At the HSE06 hybrid DFT level, a Ti dopant on a W site in WAl12 intermetallic [Im-3, No. 204] (1 in 4) shows a ΔE_sub of 0.53 eV.

At the HSE06 hybrid DFT level, an Au dopant on a Pd site (site 1 of 2) in TiAl3-type Pd3V (1 in 24) (remark: doubtful) shows a total magnetization of the cell of 9.043 Bohr magnetons.

According to DFT (PBEsol), the (10-10) surface of AuAg5 intermetallic [P-62m, No. 189] (17.1 Å film) (remark: doubtful) has a DOS near E_F (about ±0.2 eV) of 0.263 states/eV per atom.

According to HSE06 hybrid DFT, a neutral N antisite on the Ge site in Zr3GeN2 [P63/mmc, No. 194] (36-atom cell, from the pure elements) (remark: doubtful: it includes the strain energy of another functional's geometry) has a formation enthalpy of 1.53 eV.

At the r²SCAN+SOC level, a neutral Ti antisite on the Al site in titanium molybdenum aluminum carbide (Ti2MoAlC2) [P63mc, No. 186] (48-atom cell, from the pure elements) (remark: doubtful: it includes the strain energy of another functional's geometry) shows a formation enthalpy of 0.90 eV.

At the DFT (PBEsol) level, a neutral Rh-on-Mn antisite in Ca2MnRh3 [R-3m] (36-atom cell) shows a DOS near E_F (about ±0.4 eV) of 0.785 states/eV per atom, a spin polarisation near the Fermi level of 1.54 %, a total magnetization of the cell of 3.571 Bohr magnetons and a largest local magnetic moment (spin contribution) of 3.156 Bohr magnetons.

According to WC, an Ag dopant on a Cd site in cubic rubidium cadmium trifluoride (1 in 7) (remark: doubtful: it includes the strain energy of another functional's geometry) has a ΔE_sub of 3.42 eV.

At the DFT (PBEsol) level, Ti5MoCu2 [I4/mmm] (remark: without LO-TO splitting) shows a highest-frequency Γ mode without LO–TO splitting of 260 1/cm.

At the OFR2 level, a neutral La vacancy (6-fold site) in La5B2N4O2 [P-1] (26-atom cell) shows a DOS near E_F (about ±0.4 eV) of 0.163 states/eV per atom.

According to r2SCAN meta-GGA, chromium monophosphide [C2/c, No. 15] has a V/N of 11.7 Å³/atom. In experiments on CrP (Pnma), the volume is 12.47 Å³/atom (diffraction).

At the DFT (PBEsol) level, Zr7TaHg8 intermetallic [Fmmm, No. 69] (close pair) shows a DOS near E_F (about ±0.4 eV) of 0.868 states/eV per atom and a pair interaction energy (negative = attractive) of -0.065 eV.

According to r²SCAN+SOC, the Cu2CsCl2I (100) surface [P21/m, No. 11] (14.1 Å film) (remark: doubtful: it includes the strain energy of another functional's geometry) has a surface energy γ of 0.14 J m-2.